First-principles data

crystal  space group  system  observed  theory  remark  result
CsAlF4  P-62m  -  -  r2SCAN+D3(BJ)  -  calculated largest eigenvalue gap in the neighborhood of the Fermi level 8.076 eV; calculated occupied-unoccupied gap 8.076 eV
orthorhombic YCuO<sub>3</sub>  Pbcm, No. 57  -  -  r2SCAN+D3(BJ)-ATM  -  calculated largest eigenvalue gap in the neighborhood of the Fermi level 1.349 eV; calculated occupied-unoccupied gap 1.349 eV
monoclinic HfVO<sub>4</sub>  C2/m, No. 12  -  -  HSE06  doubtful  calculated largest eigenvalue gap in the neighborhood of the Fermi level 3.075 eV
Ga5AlN6  Pmm2  neutral Ga vacancy (site 2 of 3), 48-atom cell  -  HSE06  -  calculated largest eigenvalue gap in the neighborhood of the Fermi level 1.228 eV; calculated occupied-unoccupied gap 0.940 eV; total magnetic moment per cell 3 μB; maximum atom-resolved spin moment 0.599 μB
tetragonal Fr<sub>2</sub>ZnF<sub>4</sub>  I4/mmm, No. 139  point defect Cl<sub>F</sub> (next to 1 Zn), 1 in every 20 substituted  -  TPSSh  -  calculated largest eigenvalue gap in the neighborhood of the Fermi level 5.449 eV; calculated occupied-unoccupied gap 5.449 eV
rhombohedral magnesium zirconate (MgZrO<sub>3</sub>)  R-3, No. 148  -  -  r2SCAN  -  calculated largest eigenvalue gap in the neighborhood of the Fermi level 5.103 eV; calculated occupied-unoccupied gap 5.103 eV
Be3Cd12As2Se13  I-4  far pair  -  r2SCAN  doubtful: the moment doesn't fit the electron count, so bands are partly filled on this k-mesh  calculated largest eigenvalue gap in the neighborhood of the Fermi level 1.117 eV; calculated occupied-unoccupied gap 0.000 eV
diindium pentatelluride(I)  -  -  -  HSE06+D3(BJ)  -  calculated largest eigenvalue gap in the neighborhood of the Fermi level 1.251 eV; calculated occupied-unoccupied gap 1.251 eV
orthorhombic KAu<sub>2</sub>PSe<sub>4</sub>  I222, No. 23  -  -  DD-r2SCANH  -  calculated largest eigenvalue gap in the neighborhood of the Fermi level 2.155 eV; calculated occupied-unoccupied gap 2.155 eV
Mg2MnCl6  -  O substituting for Cl (next to 1 Mg and 2 Mn) in a sheet, 1 in 18  -  HISS  -  calculated largest eigenvalue gap in the neighborhood of the Fermi level 3.747 eV; calculated occupied-unoccupied gap 1.680 eV; total magnetic moment per cell 14 μB; maximum atom-resolved spin moment 4.635 μB
ramsdellite TiO2  Pnma  -  TiO2 (I41/amd): optical gap 3.2 eV (the edge, not the first allowed direct transition, at room temperature, by optical absorption)  optB88-vdW  -  calculated largest eigenvalue gap in the neighborhood of the Fermi level 2.539 eV; calculated occupied-unoccupied gap 2.539 eV
calcium metagermanate wollastonite  P-1, No. 2  point defect Sn<sub>Ge</sub> (site 2 of 3), 1 in every 6 substituted  -  PBEsol  -  calculated largest eigenvalue gap in the neighborhood of the Fermi level 3.119 eV; calculated occupied-unoccupied gap 3.119 eV